Simulation summary

## Si3Sr5 in I4/mcm, no. 140, (001) in-plane biaxial strain of +1%
PET-OMat-S (machine-learned potential) results
V/N: 32.9 Å³ per atom
experiment: unstrained Si3Sr5 (I4/mcm): volume = 32.17 Å³/atom (298 K, diffraction)

## Fe2GaN in P2_1, no. 4
DFT-PBEsol results
V/N: 10.4 Å³ per atom

## rocksalt stannous sulfide in Fm-3m, no. 225
WC results
V/N: 23.8 Å³ per atom
experiment: volume = 24.39 Å³/atom (diffraction)

## GeN8SiSn4 in Pm, no. 6
PET-OMAD-S (machine-learned potential) results
V/N: 14.8 Å³ per atom

## CsGe3Pt in I4mm, no. 107
PET-OMat-S (machine-learned potential) results
V/N: 23.8 Å³ per atom

## Hf2NaO6Sc in Pmm2, no. 25, at a pressure of 1.5 GPa
DFT-PBEsol results
V/N: 13.2 Å³ per atom

## wurtzite cadmium monoxide, (11-20) in-plane biaxial strain of -2%
PET-OMat-S (machine-learned potential) results
V/N: 16.8 Å³ per atom
experiment: unstrained CdO (Fm-3m): volume = 12.95 Å³/atom (diffraction)

## Ta5NbC6 in Pmmm, +0.75% biaxial strain in the (001) plane
DFT-PBEsol results
V/N: 11.1 Å³ per atom

## cubic columbium carbide
DFT-r2SCAN results
V/N: 11.2 Å³ per atom
experiment: volume = 11.16 Å³/atom (diffraction)

## Ge7Si4Sn in Cm, no. 8
DFT-PBE results
V/N: 23.6 Å³ per atom

## scandium orthoniobate in P-4m2, no. 115, at a pressure of 10 GPa
PET-OMat-S (machine-learned potential) results
V/N: 10.4 Å³ per atom

## zinc-blende TaN in F-43m
DFT-r2SCAN results
V/N: 13.3 Å³ per atom
experiment: TaN (P6/mmm): volume = 11.28 Å³/atom (diffraction)

## O6PbSrTi2 in P4mm, no. 99
SevenNet-l3i5 (machine-learned potential) results
V/N: 12.6 Å³ per atom

## GeSi3 in Imm2, no. 44, (010) in-plane biaxial strain of +1.5%
SevenNet-0 (machine-learned potential) results
V/N: 21.7 Å³ per atom

## Li3Ag3Sn2 in Pmm2
SevenNet-0 (machine-learned potential) results
V/N: 18.5 Å³ per atom

## SrZn2Si2 in P-3m1
DFT-PBE results
V/N: 22.3 Å³ per atom